DFT results

FeB2N3 (space group R32), -2.4% biaxial strain in the (0001) plane, other dimensions held; rev-vdW-DF2; largest spin moment on one atom 0.686 μB; energy relative to the unstrained cell 23.44 meV/atom; mean in-plane stress, positive in tension -18.09 GPa
manganese(II) telluride (space group P63/mmc); HSEsol (remark: not the ground state); largest spin moment on one atom 4.267 μB; vs lab value: ordered moment = 4.62 μB (for Mn, at 2 K, by neutron diffraction, on a single crystal)
SbFeO3 (space group R3c); r2SCAN+rVV10 (remark: not the ground state); largest spin moment on one atom 4.117 μB
BaPbMn2O6 (space group P-6m2); DFT (r2SCAN); largest spin moment on one atom 2.839 μB
α-BFO, (0001) plane strained biaxially by -0.75%; PBE+U; largest spin moment on one atom 4.119 μB; vs lab value: unstrained BiFeO3 (R3c): ordered moment = 3.8 μB (for Fe, approximate)
SnReS3Se (space group P3m1), at 1 GPa; HSEsol; largest spin moment on one atom 2.012 μB
distorted inverse spinel lithium copper vanadate, (010) plane strained biaxially by -3%; DFT (LDA) (remark: doubtful: the cell isn't fully relaxed); largest spin moment on one atom 0.003 μB; energy relative to the unstrained cell 10.15 meV/atom; mean in-plane stress, positive in tension -6.452 GPa; vs lab value: unstrained LiCuVO4 (orthorhombically distorted inverse spinel, Imma): ordered moment = 0.31 μB (single crystal, for Cu, elastic neutron diffraction)
nickel tantalate (space group P-1), (001)-plane biaxial strain: +2%, cell clamped out of plane; DFT-PBEsol; largest spin moment on one atom 1.525 μB; energy relative to the unstrained cell 6.314 meV/atom; mean in-plane stress, positive in tension 3.867 GPa; vs lab value: unstrained NiTa2O6 (P42/mnm): ordered moment = 1.6 μB (for Ni, 1.5 K, neutron powder diffraction)
VSeO5 (space group Pnma), cell parameters taken from SnSeO5; DFT-PBE; largest spin moment on one atom 0.827 μB
Sr2TiMnO6 (space group P4/mmm); HSE03 (remark: not the ground state); largest spin moment on one atom 2.771 μB
MnZn (space group Pm-3m); DFT-PBE (remark: not the ground state); largest spin moment on one atom 2.950 μB; vs lab value: Mn0.50Zn0.50 (alloy, β1, CsCl type, Pm-3m): ordered moment = 3.4 μB (for Mn, canted, total Mn moment, neutron diffraction)
Sr4Ni6WO16 (space group Fmm2); DFT (r2SCAN); largest spin moment on one atom 1.810 μB
nickel diiodide (space group C2/m), uniaxial [100] strain of -2.4%; r2SCAN+rVV10; largest spin moment on one atom 1.436 μB; vs lab value: unstrained NiI2 (C2/m): ordered moment = 1.6 μB (for Ni, 4.2 K)
Ba2V3O9 (space group P21); DFT (r2SCAN); largest spin moment on one atom 0.990 μB
vanadium(II) selenide (space group Cmcm), pressurized to 2 GPa; DFT-PBEsol; largest spin moment on one atom 2.030 μB
manganese(II) selenide (space group P63/mmc), uniaxially strained by +1% along [0001], zero transverse strain; DFT-PBEsol; largest spin moment on one atom 3.877 μB; energy relative to the unstrained cell 0.567 meV/atom; uniaxial stress, positive in tension 1.213 GPa
half-Heusler TbNiSb (space group F-43m); DFT-PBE; largest spin moment on one atom 5.921 μB
BiMn2SbO6 (space group R3); DFT (r2SCAN); largest spin moment on one atom 3.884 μB
NbCo5O8 (space group R-3m); DFT (r2SCAN); largest spin moment on one atom 2.690 μB
La2Ni3Si2 (space group P21/c); DFT-PBE; largest spin moment on one atom 0.000 μB
ilmenite-type manganese(II) titanate; DFT (r2SCAN); largest spin moment on one atom 4.435 μB; vs lab value: ordered moment = 4.55 μB (I, for Mn, neutron diffraction)
NaMn4O8 (space group R-3m); DFT-PBE; largest spin moment on one atom 2.694 μB
MgCrFe4O8 (space group Imm2); DFT (r2SCAN); largest spin moment on one atom 4.080 μB
Na2H4NiSe2O10 (space group P-1); DFT-PBEsol; largest spin moment on one atom 1.614 μB
Sr2CaMn3O6 (space group Fmmm); DFT (r2SCAN); largest spin moment on one atom 4.240 μB
CdMnS2 (space group P3m1); DFT-PBE (remark: not the ground state); largest spin moment on one atom 4.332 μB
cesium nickel trichloride (space group P63/mmc), uniaxial [0001] strain of -1.2%; DFT (r2SCAN); largest spin moment on one atom 1.574 μB; energy relative to the unstrained cell 0.862 meV/atom; uniaxial stress, positive in tension -0.718 GPa; vs lab value: unstrained CsNiCl3 (P63/mmc): ordered moment = 1.1 μB (for Ni, neutron diffraction)
TiPS3 (space group R-3); hybrid DFT (HSE06) (remark: doubtful: a missing or small moment may come from starting with too little spin, or none); largest spin moment on one atom 0.000 μB
CdVF5 (space group Cmcm); PBE+U; largest spin moment on one atom 1.900 μB
chromium dibromide (space group C2/m), pressurized to 3 GPa; DFT (LDA) (remark: not the ground state; doubtful: it relaxed to a cell whose proportions differ from the given one's by over 8%); largest spin moment on one atom 3.996 μB
Mg6CdFeO8 (space group P4/mmm), (001)-plane biaxial strain: +1%, cell clamped out of plane; DFT-PBE; largest spin moment on one atom 3.559 μB; energy relative to the unstrained cell 1.456 meV/atom; mean in-plane stress, positive in tension 2.840 GPa
Ca2NiAlO5 (space group Ima2); PBE+U; largest spin moment on one atom 1.490 μB